PBEsol gives orthorhombic BaCoSO (#63) ([010] axis strained uniaxially by +2.25%) a cell volume per atom of 18.4 A^3/atom.
LDA gives zinc-blende GaN (F-43m) a cell volume per atom of 11.5 A^3/atom. Measurements on GaN (P63mc) find a volume of 11.52 Å³/atom (diffraction).
LDA gives cubic ZrO2 (#225) (at p = 12 GPa) a cell volume per atom of 10.2 A^3/atom. In the lab, ZrO2 (Fm-3m) at ambient pressure shows a volume of 11.34 Å³/atom (diffraction).
PBE gives GeSi5N8 (Pm) (+1.5% biaxial strain in the (001) plane) a cell volume per atom of 11.2 A^3/atom.
PET-OMat-S (machine-learned potential) predicts that strontianite (SrCO3) has a cell volume per atom of 13.5 A^3/atom. Experiment gives it a volume of 12.76 Å³/atom (diffraction).
PBE+U gives Ag2Ti7Cr2O19 (C2/m) a cell volume per atom of 12.0 A^3/atom.
PBEsol gives tetragonal PbAl2ZrO6 (#121) (at p = 10 GPa) a cell volume per atom of 9.9 A^3/atom.
PBE gives EuGe2-type BaSi2 a cell volume per atom of 25.5 A^3/atom. Measurements on it find a volume of 25.20 Å³/atom (diffraction).
r2SCAN+D3(BJ) predicts that cubic Cu4SnN4 (#215) has a cell volume per atom of 11.8 A^3/atom.
r2SCAN gives tetragonal Pb2HfSnO6 (#123) a cell volume per atom of 13.8 A^3/atom.
PET-MAD-S 1.6 (machine-learned potential) predicts that MnP-type WP ([100] axis strained uniaxially by -0.5%) has a cell volume per atom of 14.5 A^3/atom. In the lab, unstrained WP (Pnma) shows a volume of 14.39 Å³/atom (diffraction).
MACE-MPA-0 (machine-learned potential) gives rhombohedral MgSiN2 (#166) a cell volume per atom of 8.7 A^3/atom.